Computed values

Formula & Space group & Case & Functional & Remark & Result & lab value \\
\hline
ordered Si$_{1.5}$Ge$_{0.5}$C & C2 & - & SevenNet-0 (machine-learned potential) & - & atomic volume 13.3 Å³ per atom & - \\
Ga2AlPAs2 & P3m1 & Sn substituting for As (next to 4 Ga), 1 in 8 & DFT-PBE & doubtful: the moment doesn't fit the electron count, so bands are partly filled on this k-mesh & total spin magnetic moment of the cell 0.555 μB; largest on-site spin moment 0.065 μB & - \\
ordered Sn$_{0.5}$Si$_{0.5}$O$_{2}$ (100) & P-42$_{1}$m & thickness t = 6.8 Å & DFT-PBE & - & CBM depth below vacuum 5.62 eV & - \\
silver chromium diselenide & R3m & - & DFT-PBE & - & atomic volume 21.4 Å³ per atom & volume 20.66 Å³/atom (4 K, diffraction) \\
SnPtS$_{4}$ & C2/m & sheet, 1-layer & DFT (LDA) & - & E$_{vac}$ − E$_{VBM}$ 6.24 eV & - \\
Mg$_{5}$ZnO$_{6}$ (100) & C2/m & thickness t = 19.0 Å & PBE0@PBE & - & E$_{vac}$ − E$_{VBM}$ 6.80 eV & - \\
Sn3GeO8 & Immm & neutral H interstitial, 24-atom cell & DFT-PBE & - & maximum atomic displacement in the host lattice 0.318 Å & - \\
Ti$_{3}$SnS$_{8}$ & - & Bi atom occupying a Ti lattice site (Bi$_\text{Ti}$) in a sheet, substituted fraction x = 1/9 & DFT-r2SCAN & - & vacuum work function 6.65 eV & - \\
LiP5 & Pna21 & (100) surface, 5.2 Å film & DFT (LDA) & - & E$_{vac}$ − E$_{VBM}$ 4.75 eV & - \\
L10 CoPt (110) & - & thickness t = 5.6 Å & DFT-PBEsol & - & specific surface energy 2.63 J m⁻² & - \\
BN & P-6m2 & C substituting for N (site 1 of 2), 1 in 18 & DFT (LDA) & doubtful & total spin magnetic moment of the cell 1 μB & - \\
Mn2SbPSe6 & R3 & sheet, 2 layers & DFT-r2SCAN & doubtful & vacuum work function 5.35 eV & - \\
TlInHfZrO6 & Cm & - & DFT-PBEsol & - & mass density 5.778 g cm⁻³; mean NN distance 2.029 Å; lattice parameter a 9.034 Å; b lattice parameter 6.085 Å; c-axis length 7.160 Å; cell angle beta (conventional cell) 90.35 deg & - \\
tungstenite (tungsten disulfide) & P6$_{3}$/mmc & sheet, 4 layers thick & rev-vdW-DF2 & - & calculated minimum vertical band gap 1.826 eV & bulk WS2 (P63/mmc): smallest direct gap 1.98 eV (300 K, A exciton transition energy, exciton binding not added) \\
Nb1 Te4 W1 & No. 31 & 2D slab, 2 layers & PBE+D3(BJ) & - & mean NN distance 2.761 Å; height difference Δz between the highest and lowest atoms 10.93 Å; average spacing between neighboring layers 6.719 Å & - \\
In2Ga2Te2SeS & Cm & - & rev-vdW-DF2 & - & calculated band gap 0.17 eV & - \\
SiSn & P1 & neutral Sn vacancy (site 4 of 4), 32-atom cell, Si-rich & DFT-PBE & doubtful: it includes the strain energy of another functional's geometry & E$_{f}$ 0.26 eV & - \\
ordered GaP$_{0.4}$As$_{0.6}$ & Imm2 & - & WC & doubtful: it includes the strain energy of another functional's geometry & ΔH$_{f}$ -0.35 eV per atom & - \\
ordered NbS$_{1.5}$Te$_{0.5}$ & Pmn2$_{1}$ & neutral Nb vacancy defect (Vac$_\text{Nb}$) (5-fold site), calculated in a cell of 24 atoms & DFT-r2SCAN & - & density of states within about 0.4 eV of the Fermi energy 0.431 states/eV per atom & - \\
TiSTe & - & neutral Te vacancy defect (Vac$_\text{Te}$) in a sheet, biaxial strain ε$_{∥}$ = +3%, cell size 36 atoms & DFT-PBEsol & - & height difference Δz between the highest and lowest atoms 3.184 Å; mean outward relaxation of the nearest neighbours around the defect 0.301 Å; maximum atomic displacement in the host lattice 0.321 Å & - \\
L12 LaPb$_{3}$ & Pm-3m & - & DFT-PBE & - & ΔH$_{f}$ -0.45 eV per atom & formation enthalpy -229.3 kJ/mol (300 K, direct isoperibol calorimetry) \\
vanadium diselenide & P-3m1 & sheet, 1-layer & PBE+D3(BJ) & - & vacuum work function 4.95 eV & VSe2 (P-3m1): work function 5 eV (film, 1 layer, 300 K, synchrotron photoemission) \\
CoNiAl$_{2}$ & P2$_{1}$ & - & DFT-PBEsol & - & atomic volume 11.9 Å³ per atom & - \\
ordered CuSe$_{0.5}$Te$_{0.5}$ & Pmm2 & - & r2SCAN+D3(BJ) & - & density of states within about 0.4 eV of the Fermi energy 0.458 states/eV per atom & - \\
A15 Nb3Sn & Pm-3n & - & DFT-r2SCAN & - & mass density 8.853 g cm⁻³; mean NN distance 2.729 Å; lattice parameter a 5.303 Å; mean nearest-neighbour (NN) distance of tin for a coordination number of 12 2.964 Å & density 8.91 g/cm³ (x-ray lattice parameters), a = 5.29 Å (A15, annealed at 1200 C) \\
AgBiAsI (11-20) & R3m & thickness t = 12.5 Å & PBE+D3(BJ) & doubtful: the cells may differ in a second way, such as a distortion that only some of them made, so their differences needn't come from the stated change & CBM depth below vacuum 4.05 eV & - \\
InGaNAs (11-20) & P3m1 & thickness t = 3.7 Å & DFT-PBE & - & calculated band gap 1.29 eV & - \\
CrFe2 & - & (10-10) film, about 10 Å thick ({211} on the underlying cubic axes) & DFT-PBE & doubtful & net spin moment 1.30 μB per atom & - \\
ordered Sb$_{2}$Se$_{1.5}$Te$_{1.5}$ & P-1 & P atom occupying a Se lattice site (P$_\text{Se}$) (6-fold site), substituted fraction x = 1/9 & DFT (LDA) & doubtful & ΔE$_{sub}$ 1.10 eV & - \\
Ga$_{2}$AlN$_{3}$ & P6$_{3}$mc & Zn atom occupying a Ga lattice site (Zn$_\text{Ga}$) (site 2 of 2), substituted fraction x = 1/16 & DFT-r2SCAN & - & calculated max. energy gap near E$_{F}$ 2.779 eV; calculated energy gap between occupied and unoccupied states 0.000 eV & Ga2AlN3 (alloy, P63mc): band gap 4.09 eV (film, photoluminescence peak) \\
zirconium ditelluride & P-3m1 & sheet, 1-layer & PET-OMAD-S (machine-learned potential) & doubtful: it includes the strain energy of another functional's geometry & ΔH$_{f}$ -0.86 eV per atom & - \\
ordered Mo$_{0.5}$W$_{0.5}$O$_{3}$ & Amm2 & - & DFT-PBEsol & - & atomic volume 14.0 Å³ per atom & - \\